Calculated properties

When the calcium magnesium titanium oxide CaMgTi4O10 [Amm2] (+0.5% uniaxial strain along [001]) is calculated with HSE06, the a is 11.42 Å, the lattice parameter b is 3.717 Å, the unit cell dimension c is 10.53 Å, the D_calc is 3.092 g/cc, the average nearest-neighbor distance ⟨dNN⟩ is 1.833 Å and the d_min(O–first shell) is 1.652 Å.
When ordered Ga0.625Al0.375P0.625As0.375 [Pm] is calculated with r²SCAN, the a is 7.934 Å, the lattice parameter b is 3.911 Å, the unit cell dimension c is 11.12 Å, the D_calc is 3.893 g/cc, the average nearest-neighbor distance ⟨dNN⟩ is 2.348 Å and the conventional unit cell angle β is 91.07 degrees.
We ran r²SCAN on Zn4Cd6SeSTe8 [P1] and found that its a is 7.653 Å, its lattice parameter b is 8.856 Å, its unit cell dimension c is 9.937 Å, its D_calc is 5.586 g/cc, its average nearest-neighbor distance ⟨dNN⟩ is 2.606 Å and its d_min(S–first shell) is 2.352 Å.
We ran r²SCAN on intermetallic RuNi2AgCu4 [R-3m] and found that its a is 4.115 Å, its unit cell dimension c is 20.19 Å, its D_calc is 9.764 g/cc and its average nearest-neighbor distance ⟨dNN⟩ is 2.479 Å.
We ran r²SCAN on Cu1 S7 Sc3 Si1 [P63] and found that its a is 9.366 Å, its unit cell dimension c is 5.791 Å, its D_calc is 3.404 g/cc, its average nearest-neighbor distance ⟨dNN⟩ is 2.249 Å, its d_min(Cu–first shell) is 2.176 Å and its maximum first-shell Cu–neighbour separation r_max is 2.176 Å.
We ran r²SCAN on Cu1 Li2 S4 Sb1 [Pc] (-2% biaxial strain in the (001) plane) and found that its a is 6.245 Å, its lattice parameter b is 6.559 Å, its unit cell dimension c is 10.17 Å, its D_calc is 3.304 g/cc, its average nearest-neighbor distance ⟨dNN⟩ is 2.323 Å and its d_min(S–first shell) is 2.270 Å.
In experiments on C32H34N2O2S2 (P-1), a = 5.055, b = 8.317, c = 16.473 Å (single crystal, 173 K, single-crystal X-ray diffraction, on the paper's own axes). We ran r2SCAN+D3(BJ) on C32H34N2O2S2 [P-1] (at 1.5 GPa) (remark: doubtful: two programs disagree under rVV10) and found that its a is 4.828 Å and its lattice parameter b is 7.968 Å.
As measured, S (R-3) at ambient pressure has a = 10.766, c = 4.225 Å (183 K, diffraction). As measured, S (epsilon rhombohedral (S6 rings), R-3) at ambient pressure has a density of 2.14 g/cm³. When rhombohedral sulphur [R-3] (at 0.5 GPa) is calculated with HSE06+D3, the a is 10.76 Å, the unit cell dimension c is 4.368 Å, the D_calc is 2.188 g/cc, the average nearest-neighbor distance ⟨dNN⟩ is 2.043 Å, the d_min(S–first shell) is 2.043 Å and the maximum first-shell S–neighbour separation r_max is 2.043 Å.
In experiments on V2O5 (Pmmn), the density is 3.357 g/cm³. When vanadia (V2O5) [Pbam] is calculated with r²SCAN, the a is 4.864 Å, the lattice parameter b is 12.11 Å, the unit cell dimension c is 3.231 Å, the D_calc is 3.174 g/cc, the average nearest-neighbor distance ⟨dNN⟩ is 1.697 Å and the d_min(O–first shell) is 1.629 Å.
When O10 P2 Ta1 V1 [P4mm] is calculated with HSE06, the a is 6.268 Å, the unit cell dimension c is 4.204 Å, the D_calc is 4.564 g/cc, the average nearest-neighbor distance ⟨dNN⟩ is 1.562 Å, the d_min(O–first shell) is 1.514 Å and the maximum first-shell O–neighbour separation r_max is 1.778 Å.
We ran r²SCAN on Cu2 Hg1 O4 Si1 [Pmn21] and found that its a is 6.488 Å, its lattice parameter b is 5.174 Å, its unit cell dimension c is 5.720 Å, its D_calc is 7.261 g/cc, its average nearest-neighbor distance ⟨dNN⟩ is 1.805 Å and its d_min(Cu–first shell) is 1.965 Å.
We ran r²SCAN on IrAl2 [Fm-3m] (-2% uniaxial strain along [111]) and found that its a is 5.839 Å, its D_calc is 8.219 g/cc, its average nearest-neighbor distance ⟨dNN⟩ is 2.509 Å, its d_min(Al–first shell) is 2.509 Å, its maximum first-shell Al–neighbour separation r_max is 2.535 Å and its average lateral strain is 0.685 %.
When Ge5 Pb3 Se2 Te6 [Cm] (-1% uniaxial strain along [100]) is calculated with r²SCAN, the a is 7.842 Å, the lattice parameter b is 4.282 Å, the unit cell dimension c is 28.24 Å, the D_calc is 6.692 g/cc, the average nearest-neighbor distance ⟨dNN⟩ is 2.814 Å and the d_min(Ge–first shell) is 2.563 Å.
We ran r²SCAN on the scandium hafnium nitride Sc2HfN3 [P-3m1] and found that its a is 3.187 Å, its unit cell dimension c is 7.816 Å, its D_calc is 7.499 g/cc and its average nearest-neighbor distance ⟨dNN⟩ is 2.234 Å.
When Fe4PdPtB4 [P4/m] (no spin) is calculated with PBEsol, the a is 5.454 Å, the unit cell dimension c is 3.095 Å, the D_calc is 10.25 g/cc and the average nearest-neighbor distance ⟨dNN⟩ is 2.005 Å.
We ran r²SCAN on Zr2S [P63/mmc] (at 10 GPa) and found that its a is 3.354 Å, its unit cell dimension c is 11.73 Å, its D_calc is 6.235 g/cc, its average nearest-neighbor distance ⟨dNN⟩ is 2.599 Å, its d_min(S–first shell) is 2.599 Å and its maximum first-shell S–neighbour separation r_max is 2.599 Å.
When Co4ZnIn3 [P4/mmm] is calculated with r²SCAN, the a is 3.038 Å, the unit cell dimension c is 12.01 Å, the D_calc is 9.667 g/cc and the average nearest-neighbor distance ⟨dNN⟩ is 2.601 Å.
Experiment gives C4H3BrN2 (P21/c) a = 6.137 Å (single crystal, 193 K, single-crystal X-ray diffraction, on the paper's own axes). We ran r2SCAN+D3(BJ) on C4H3BrN2 [P21/c] and found that its a is 6.100 Å, its lattice parameter b is 12.53 Å, its unit cell dimension c is 7.040 Å, its D_calc is 2.177 g/cc, its average nearest-neighbor distance ⟨dNN⟩ is 1.245 Å and its conventional unit cell angle β is 115.6 degrees.
We ran r²SCAN on Ga2 Mg1 N4 Si1 [I-42m] and found that its a is 4.540 Å, its unit cell dimension c is 8.514 Å, its D_calc is 4.690 g/cc and its average nearest-neighbor distance ⟨dNN⟩ is 1.842 Å.
In experiments on CH3F2NOS (P-1), a = 5.22, b = 6.383, c = 7.041 Å (single crystal, 140 K, single-crystal X-ray diffraction, on the paper's own axes). When CH3F2NOS [P-1] (-1% biaxial strain in the (100) plane) is calculated with HSE06+D3, the a is 5.197 Å, the lattice parameter b is 6.177 Å, the unit cell dimension c is 6.936 Å, the D_calc is 1.871 g/cc, the average nearest-neighbor distance ⟨dNN⟩ is 1.302 Å and the d_min(N–first shell) is 1.446 Å.
When Ba3BiO [Pm-3m] (+2% biaxial strain in the (111) plane) is calculated with r²SCAN, the a is 5.491 Å, the D_calc is 6.395 g/cc, the average nearest-neighbor distance ⟨dNN⟩ is 2.964 Å, the d_min(O–first shell) is 2.745 Å, the maximum first-shell O–neighbour separation r_max is 2.745 Å and the out-of-plane strain normal to (111) is -1.451 %.
When intermetallic CoAuAgIn [I-4m2] is calculated with PBEsol, the a is 4.538 Å, the unit cell dimension c is 6.228 Å, the D_calc is 12.39 g/cc, the average nearest-neighbor distance ⟨dNN⟩ is 2.752 Å, the d_min(In–first shell) is 2.752 Å and the maximum first-shell In–neighbour separation r_max is 3.209 Å.
When unstrained Bi4Se3 (hexagonal axes, R-3m) is measured, a = 4.27, c = 40 Å (single crystal, X-ray diffraction). When laitakarite (Bi4Se3) [R-3m] (+1.2% uniaxial strain along [0001]) is calculated with r2SCAN+D3(BJ), the a is 4.256 Å, the unit cell dimension c is 41.28 Å, the D_calc is 8.252 g/cc, the average nearest-neighbor distance ⟨dNN⟩ is 2.945 Å, the d_min(Bi–first shell) is 2.882 Å and the maximum first-shell Bi–neighbour separation r_max is 3.086 Å.
When intermetallic Rh4Ni [R-3m] is calculated with PBEsol, the a is 2.653 Å, the unit cell dimension c is 31.95 Å, the D_calc is 12.03 g/cc and the average nearest-neighbor distance ⟨dNN⟩ is 2.594 Å.